Calculated properties

Al4 C6 Hf3 (R-3m, #166)
functional: DFT (r2SCAN)
bulk modulus: 205 GPa

Hf3 Mn8 V1 (P3m1, #156)
functional: DFT (r2SCAN)
bulk modulus: 88 GPa

Li2BeI4 (I-42m)
functional: r2SCAN+rVV10
bulk modulus: 14 GPa

Rb2LiNbS4 (Fddd)
functional: an optimally tuned hybrid with spin-orbit coupling
theoretical band gap: 4.26 eV

I2 S1 Tl4(021) slab (Pbam, #55)
functional: r2SCAN+rVV10
surface energy: 0.24 J/m²

Co2Si (Pnma), (210) surface
functional: DFT (r2SCAN)
work function: 4.81 eV

BaSF (C2/m)
functional: DFT (r2SCAN)
volume: 22.8 Å³ per atom
experimental value: volume = 22.68 Å³/atom (293 K, diffraction)

Al3 Ta1 Zr4 (I4/mcm, #140)
functional: DFT (r2SCAN)
largest atomic moment: 0.36 μB
magnetisation: 0.00 T
size of the spin polarisation at Fermi level: 0.00 %
lead of parallel spins over the best other order: -11 meV per magnetic atom

Ir1 Ni8 (I4/mmm, #139)
functional: DFT (r2SCAN)
density: 11.06 g/cm³
energy above competing phases: 10 meV/atom
cohesive energy: 4.92 eV/atom
states at Fermi level: 1.01 per eV per atom

Ca1 F4 Rb2 (I4/mmm, #139)
functional: hybrid DFT (HSE06)
theoretical band gap: 8.17 eV

Be17 Ca12 O29 (F-43m, #216)
functional: DFT (r2SCAN)
net moment: 0.00 μB per atom

Ga2GeSe (I-42d), gap: HSE06, wavelength: 589, thickness: 500
functional: r2SCAN+rVV10 with independent particles and HSE06's gap, at long wavelengths
long-wave refractive index by independent particles: 3.35
long-wave birefringence by independent particles: 0.072